First-principles data

When Au1 Cs1 F4 (I4/mcm, tetragonal) is calculated with r2SCAN meta-GGA, the theoretical density is 5.20 g/cc, the formation energy ΔEcp relative to the most competing phases is 13 meV/atom and the crystal binding energy relative to isolated atoms is 3.22 eV atom⁻¹.
When Al4 Eu1 Mo2 (I4/mmm, tetragonal) is calculated with r2SCAN meta-GGA, the theoretical density is 6.09 g/cc, the formation energy ΔEcp relative to the most competing phases is 69 meV/atom, the crystal binding energy relative to isolated atoms is 4.27 eV atom⁻¹ and the DOS at the Fermi level is 0.65 per eV per atom.
When CoNi3N (Pm-3m) (compare: elements) is calculated with RPBE, the V0 (RPBE) is 10.78 Å3/atom, the E_form (GGA-RPBE) is 0.216 eV atom⁻¹ and the RPBE max. site moment is 2.03 Bohr magnetons.
We ran r2SCAN meta-GGA on Cs5 K2 Pb8 (R-3m, rhombohedral) and found that its magnetic moment is 0.06 Bohr magnetons per atom.
When Ba1 Ca1 O6 Tc2 (Cmcm, orthorhombic) is calculated with r2SCAN meta-GGA, the volume per atom is 12.5 Å3/atom.
When WOCl2 (C2/m) is calculated with r2SCAN+rVV10, the bulk modulus B0 is 58 GPa.
We ran r2SCAN+rVV10 on Au1 Rb1 S2 Zn1 (Cmme, orthorhombic) and found that its volume per atom is 24.4 Å3/atom.
We ran r2SCAN+rVV10 on N1 O1 P1 (Ima2, orthorhombic) and found that its heat of formation is -1.28 eV atom⁻¹. In the lab, N1 O1 P1 (alloy, I-42d) shows a formation enthalpy of -371.7 kJ/mol (298 K, high-temperature solution calorimetry in sodium molybdate melt).
When Cd1 O4 Y2 (Fd-3m, cubic) is calculated with DFT (PBE), the volume per atom is 15.8 Å3/atom.
We ran HSE06 hybrid DFT on ordered HgBr0.5Cl0.5 (I4mm, tetragonal) and found that its theoretical electronic band gap is 3.14 eV.
When Sc3CNHCl (P2/m, monoclinic) is calculated with r2SCAN+rVV10, the volume per atom is 13.3 Å3/atom.
When Br1 Ir1 S1 (R-3, rhombohedral) (ISPIN = 1) is calculated with r2SCAN+rVV10, the volume per atom is 20.0 Å3/atom.
We ran r2SCAN meta-GGA on Ni1 Sb1 Yb1 (F-43m, cubic) and found that its theoretical density is 9.32 g/cc and its DOS at the Fermi level is 2.38 per eV per atom.
When Cd1 Cs1 Cu1 Te2 (I-4m2, tetragonal) is calculated with r2SCAN meta-GGA, the theoretical density is 5.77 g/cc, the formation energy ΔEcp relative to the most competing phases is 51 meV/atom and the crystal binding energy relative to isolated atoms is 2.69 eV atom⁻¹.
We ran r2SCAN meta-GGA on As2 Cu1 Y1 Zn1 (P3m1, trigonal) and found that its theoretical density is 6.27 g/cc, its formation energy ΔEcp relative to the most competing phases is 9 meV/atom and its crystal binding energy relative to isolated atoms is 3.86 eV atom⁻¹.
We ran r2SCAN+rVV10 on F33 Li25 Na8 (P-3m1, trigonal) and found that its shear modulus is 48 GPa and its Young's modulus is 118 GPa.
We ran DFT (PBE) on K2 O3 Te1 (P63, hexagonal) and found that its theoretical minimum vertical gap between the valence and conduction bands is 4.04 eV.
We ran r2SCAN+rVV10 on Cs1 Na1 P1 Rb1 (F-43m, cubic) and found that its heat of formation is -0.31 eV atom⁻¹.
We ran HSE06 hybrid DFT on As1 La1 Te1 (P21/m, monoclinic) and found that its theoretical minimum vertical gap between the valence and conduction bands is 0.82 eV.
When α-Cs2MoO4 is calculated with HSE06 hybrid DFT, the theoretical electronic band gap is 6.30 eV.
We ran DFT (PBE) on Ga1 Hg1 Mn2 Pt4 (Cmmm, orthorhombic) and found that its volume per atom is 15.7 Å3/atom.
We ran r2SCAN+rVV10 on Fe2 O6 Te1 (P21, monoclinic) and found that its ferromagnetic stabilization energy relative to the lowest competing magnetic order is -219 meV per magnetic atom.
We ran r2SCAN meta-GGA on B3 Be1 Cr2 (P63/mmc, hexagonal) and found that its theoretical density is 5.46 g/cc, its formation energy ΔEcp relative to the most competing phases is 227 meV/atom, its crystal binding energy relative to isolated atoms is 4.99 eV atom⁻¹ and its DOS at the Fermi level is 0.43 per eV per atom.
We ran HSE06 hybrid DFT on Li1 O2 Sm1 (Pnma, orthorhombic) (remark: 4f levels left out) and found that its theoretical electronic band gap is 4.12 eV.
We ran r2SCAN+rVV10 on Cd1 O3 Po1 (Pna21, orthorhombic) and found that its magnetic moment is 0.00 Bohr magnetons per atom.
We ran DD-r2SCANH with spin-orbit coupling on K3CuC4 (R-3m) and found that its Eg^dir − Eg (DD-r2SCANH) is 0.12 eV.
We ran r2SCAN+rVV10 on As4 Te3 (R-3m, rhombohedral) and found that its heat of formation is 0.04 eV atom⁻¹.
We ran DFT (PBE) on Cr1 P1 Ti1 (P-62m, hexagonal) and found that its theoretical density is 5.66 g/cc, its formation energy ΔEcp relative to the most competing phases is -151 meV/atom, its crystal binding energy relative to isolated atoms is 5.26 eV atom⁻¹ and its DOS at the Fermi level is 0.58 per eV per atom.
When Cs2 K1 O6 Os1 (P4mm, tetragonal) is calculated with r2SCAN meta-GGA, the volume per atom is 20.0 Å3/atom.
We ran DFT (PBE) on CoTiO3 (R-3) and found that its volume per atom is 10.4 Å3/atom. Measurements on it find a volume of 10.31 Å³/atom (diffraction).
We ran r2SCAN+rVV10 on As1 Cd1 Hg1 I2 (P21/c, monoclinic) and found that its heat of formation is -0.36 eV atom⁻¹.
When Cl1 F1 Mg1 (Pmmn, orthorhombic) is calculated with r2SCAN meta-GGA, the magnetic moment is 0.00 Bohr magnetons per atom.